Q: What does rev-vdW-DF2 give for CuTaS₃ [Cmcm]?
A: The volume per atom is 17.3 Å^3/atom.
In experiments on CuTaS3 (Pnma), the volume is 19.80 Å³/atom (diffraction).

Task: estimate the r²SCAN result for NaCaSb [F-43m].
Answer: volume per atom 33.2 Å^3/atom